Calculated properties

[PET-OMat-S (machine-learned potential)] Cd2SSe [No. 31]: V/N = 28 Å3/atom
[optPBE-vdW] CdLiRbTe2 [No. 119]: V/N = 33 Å3/atom
[r²SCANh] Sr2SH2 [P-3m1]: theoretical bandgap energy = 2.8 eV
[HSE12] Ti3Mo3IrCu [R3]: DOS near EF (about ±0.2 eV) = 0.485 states/eV per atom
[LDA] As4BePbSiZn [No. 82] (remark: doubtful: it includes the strain energy of another functional's geometry): E_f = -0.1 eV atom⁻¹
[PET-OMat-S (machine-learned potential)] TaZr3C2N2 [P-6m2]: second-order elastic constant C44 = 118.3 GPa, Hill-averaged Poisson ratio = 0.248, longitudinal wave speed cL in a polycrystal = 7.054 km s⁻¹, shear sound speed (polycrystalline) = 4.084 km s⁻¹, Debye temperature from elastic constants = 587.8 K
[PBEsol] Ge2Si2TaV [No. 38]: E_f = -0.3 eV atom⁻¹
[PBEsol] GeMoNbSi [No. 25]: E_f = -0.3 eV atom⁻¹
[PBEsol] Mo3Ta2 [No. 139]: incompressibility = 254 GPa
[M06-HF] MgS4Zn3 [No. 215], -4.5% biaxial strain parallel to (001): theoretical lowest direct bandgap = 8.451 eV [experiment: Zn0.75Mg0.25S (alloy, P63mc): band gap = 3.95 eV (film, 300 K, optical transmission)]
[HSE12s] NiSn2 [No. 140]: DOS near EF (about ±0.4 eV) = 0.327 states/eV per atom
[HSE12s] Al3LaNi2 [No. 191] (remark: without LO-TO splitting): highest phonon wavenumber at q = 0 (without LO–TO splitting) = 415 cm^-1